When HfTiNbN3 (space group I4mm) is calculated with PW91 (remark: doubtful: it includes the strain energy of another functional's geometry), the formation energy is -1.50 eV per atom.
We ran PBE0 on B2AsSb (space group P-4m2) (-1.5% biaxial strain parallel to (001)) and found that its computed smallest direct gap is 2.261 eV.
We ran DFT-HSE06 on zinc-blende CdSe and found that its computed smallest direct gap is 1.503 eV. In the lab, it shows a band gap of 1.7 eV (zincblende, 300 K).
We ran DFT-PBEsol on Zr2NbCN2 (space group P3m1) and found that its density of states within about 0.2 eV of the Fermi level is 0.310 states/eV per atom, its shear modulus (Hill average) is 175.9 GPa, its Young's modulus (Hill average) is 435.7 GPa, its elastic constant C11 is 500.7 GPa, its elastic constant C12 is 143.4 GPa and its elastic constant C13 is 186.8 GPa.
When TiWC (space group P3m1) is calculated with r²SCAN+SOC, the volume is 12.5 Å³ per atom.
When ScInN2 (space group R3m) is calculated with DFT (LDA), the mean electron effective mass is 0.21 electron masses.
We ran DFT-PBEsol on W2Al3 (space group I4/mmm) (on the lattice of Ru2Al3) and found that its mean distance to the nearest neighbour is 2.593 Å and its mean distance from the W site to its 14 nearest neighbours is 2.768 Å.
We ran GLLB-SC on LiNO3 (space group R-3c) (remark: doubtful) and found that its hole mass (harmonic mean over directions) is 4.393 m_e.
We ran DFT-PBEsol on chalcopyrite NaPN2 (+1.5% biaxial strain parallel to (001)) and found that its energy relative to the unstrained cell is 3.080 meV/atom and its mean in-plane stress, positive in tension is 3.080 GPa.
We ran DFT-PBE on luzonite AlGa3As4 (space group P-43m) and found that its energy of mixing from GaAs and AlAs in the F-43m structure is 2.331 meV/atom.
When Heusler LuNi2Sn (space group Fm-3m) is calculated with DFT (LDA), the density of states within about 0.2 eV of the Fermi level is 0.627 states/eV per atom and the mean Fermi velocity is 4.040 10⁵ m/s.
When CdCl2 (space group R-3m) is calculated with PBE+D3(BJ) (remark: doubtful), the lattice thermal conductivity along the c axis at 300 K is 0.831 W/(m K).
We ran DFT-PBE on zinc-blende ZnSe (biaxially strained by +2% in the (111) plane, cell otherwise fixed) and found that its energy relative to the unstrained cell is 7.954 meV/atom and its mean in-plane stress, positive in tension is 2.550 GPa.
When Al2PAs (space group P-4m2) is calculated with GW (G0W0 from PBEsol), the computed smallest direct gap is 2.094 eV.
We ran DFT-PBE on zinc-blende GaN (space group F-43m) and found that its computed smallest direct gap is 1.573 eV. When it is measured, the band gap is 3.23 eV (β, 300 K, direct).
When rock-salt InTe is calculated with DFT-PBEsol, the density of states within about 0.2 eV of the Fermi level is 0.458 states/eV per atom, the mean Fermi velocity is 10.10 10⁵ m/s, the Drude plasma energy (mean over directions) is 6.895 eV and the resistivity times mean free path, ρλ (mean over directions) is 11.61 10⁻¹⁶ Ω m².
When Heusler ScPd2In (space group Fm-3m) is calculated with vdW-DF2, the volume is 19.5 Å³ per atom.
We ran DFT-PBEsol on Ta3NbC4 (space group I4/mmm) and found that its bulk modulus is 340 GPa.
We ran optB88-vdW on Ga2AlN3 (space group I-4m2) and found that its volume is 11.5 Å³ per atom.
We ran DFT-PBEsol on alpha-Ca and found that its density of states within about 0.2 eV of the Fermi level is 1.291 states/eV per atom, its mean Fermi velocity is 3.660 10⁵ m/s, its Drude plasma energy (mean over directions) is 4.097 eV and its resistivity times mean free path, ρλ (mean over directions) is 11.90 10⁻¹⁶ Ω m².
We ran DFT-PBEsol on TiRuAgCu (space group I-4m2) and found that its resistivity times mean free path, ρλ (in the basal plane) is 33.45 10⁻¹⁶ Ω m², its resistivity times mean free path, ρλ (along c) is 20.05 10⁻¹⁶ Ω m² and its Poisson's ratio (Hill average) is 0.356.
When rock-salt LaSe (space group Fm-3m) (+0.5% biaxial strain in the (001) plane) is calculated with DFT-PBEsol, the volume is 27.5 Å³ per atom. In the lab, unstrained LaSe (Fm-3m) shows a volume of 27.65 Å³/atom (diffraction).
When TiSiC2 (space group P3m1) is calculated with PET-OMAD-S (machine-learned potential) (remark: doubtful), the mean lattice thermal conductivity at 300 K is 80.01 W/(m K), the lattice thermal conductivity across the c axis at 300 K is 94.91 W/(m K), the lattice thermal conductivity along the c axis at 300 K is 50.21 W/(m K) and the mean lattice thermal conductivity at 300 K with a single isotope of each element is 86.15 W/(m K).
When tetragonal LaC2 is calculated with DFT-PBEsol, the resistivity times mean free path, ρλ (in the basal plane) is 14.10 10⁻¹⁶ Ω m² and the resistivity times mean free path, ρλ (along c) is 9.611 10⁻¹⁶ Ω m².